First-principles data

crystal & symmetry & system & functional & remark & volume [Å3/atom] & measured \\
\hline
Pt8SeS7 & P1 & - & GGA-PBEsol & - & 17 & - \\
Ba2CuO3 & Immm & -1.2% uniaxial strain along [010] & PET-OMAD-S (machine-learned potential) & - & 17 & - \\
Pb$_5$ZnSTe$_5$ & P3m1 & - & r²SCAN-L & - & 41 & - \\
In$_3$Al$_2$P$_3$Sb$_2$ & Imm2 & uniaxial [100] strain of -1% & GGA-PBEsol & - & 27 & - \\
B$_3$Al$_5$As$_3$Sb$_5$ & R3m & - & vdW-DF2 & - & 25 & - \\
KMn$_2$Cl$_7$ & Cmmm & - & r²SCAN & not the ground state & 27 & - \\
HfMn$_2$Ni$_9$ & P4/mmm & uniaxial [100] strain of -0.75% & r²SCAN & - & 12 & - \\
C$_{10}$H$_8$Cl$_2$CuI$_2$N$_2$ & P-1 & - & r²SCAN+D3(BJ)-ATM & - & 14 & volume 13.66 Å³/atom (120 K, diffraction) \\